Computed values

Crystal  Space group  Case  Method  Remark  low-frequency dielectric constant  experiment
trigonal MgBaNa$_{2}$P$_{2}$O$_{8}$  P$\bar{3}$  (0001) in-plane biaxial strain of -0.75%  PBE  -  10.6  -
tetragonal SrCa$_{2}$F$_{6}$ (strontium calcium fluoride)  I4/mmm  (001) in-plane biaxial strain of -2%  r²SCAN+D3(BJ)  -  6.6  -
SrHF  F-43m  -0.75% biaxial strain in the (001) plane  PBEsol  -  7.9  -
Mg3CTe  Pm-3m  -1.2% biaxial strain in the (001) plane  PBEsol  doubtful  27.8  -
sinoite (disilicon dinitride oxide)  -  biaxially strained by -3% in the (001) plane, cell otherwise fixed  PBEsol  -  6.3  Si2N2O (Cmc21): static permittivity 6.1 (ceramic, sintered with lithium oxide additive)
monoclinic Sc$_{4}$InAlN$_{6}$ (scandium indium aluminum nitride)  C2/m  under uniaxial strain of +2% in the [001] direction, other dimensions fixed  PBE  doubtful  58.9  -
hexagonal InGaO3  P63/mmc  +3% uniaxial strain along [0001], other dimensions held  PBEsol  -  13.9  -
MgZnO2  P4/mmm  +1% uniaxial strain along [100]  LDA  -  15.4  -
trigonal Be$_{3}$CdS$_{3}$Se  P3m1  -  PBEsol  -  8.4  -
tetragonal hafnium(IV) oxide  -  -  PBE  -  135.3  HfO2 (phase not stated): static permittivity 25 (gate dielectric)
BN  F-43m  -1.5% biaxial strain in the (111) plane  PBEsol  -  6.8  unstrained BN (F-43m): static permittivity 7.1 (300 K, infrared reflectivity)
zinc-blende AlAs  F-43m  -  PBE+D3  -  11.3  static permittivity 10.1 (zincblende, 300 K)